First-principles data

[PBE+D3(BJ)] Zr2HfSe6 (space group R-3), free-standing 2D crystal, 2 layers thick: E_vac − E_CBM = 5.17 eV
[PW91] BaSe2(0 1 0) slab (space group C2/c), 12.0 Å thick film: E_vac − E_CBM = 3.33 eV
[PBE0@PBE] ZnBaF4(1 1 0) slab (space group Cmc21), 4.0 Å thick film: E_vac − E_CBM = 1.17 eV
[GGA-PBE] PbGeCSi(11-20) slab (space group R3m), 3.8 Å thick film: E_vac − E_CBM = 3.94 eV
[GGA-PBEsol] alpha-GeTe (space group R3m), (11-20) surface, 8.3 Å film: E_vac − E_CBM = 4.10 eV; vs expt.: GeTe (R3m): electron affinity = 4.2 eV (2e+20 carriers per cm³, from Al-Al2O3-GeTe junction, tunnelling)
[GGA-PBE] rock-salt SnSe (space group Fm-3m), (001) surface, 15.0 Å film: E_vac − E_CBM = 3.71 eV; vs expt.: SnSe (orthorhombic (GeS-type, Pnma)): electron affinity = 4.03 eV ((100) face, photoemission plus optical absorption)
[HSE06@PBE] GaS, neutral S-on-Ga antisite (S_Ga) in a sheet, 36-atom supercell (remark: doubtful): E_vac − E_CBM = 5.80 eV
[HSE06] SiSn(1 0 0) slab (space group Pmm2), 6.4 Å thick hydrogen-passivated film: E_vac − E_CBM = 3.07 eV
[LDA] AlInN2(11-20) slab (space group R3m), 6.6 Å thick film: E_vac − E_CBM = 4.43 eV
[GGA-PBE] PtZrSe4, free-standing 2D crystal: E_vac − E_CBM = 4.79 eV
[PBEsol+D3] zinc-blende AlP (space group F-43m), (110) surface, 17.4 Å film: E_vac − E_CBM = 4.47 eV
[optB88-vdW] Si2CGe (space group P63mc), (11-20) surface, 3.4 Å film: E_vac − E_CBM = 4.38 eV
[HSE06] hexagonal InN(10-10) slab, 6.2 Å thick film: E_vac − E_CBM = 4.39 eV; vs expt.: InN (P63mc): electron affinity = 5.8 eV (approximate)
[LDA] BP, neutral B-on-P antisite (B_P) in a sheet, 32-atom supercell: E_vac − E_CBM = 5.40 eV
[PBE+D3(BJ)] BaFI, free-standing 2D crystal: E_vac − E_CBM = 2.48 eV
[GGA-PBEsol] TiHfO4(1 1 0) slab (space group I41/amd), 4.8 Å thick film: E_vac − E_CBM = 4.38 eV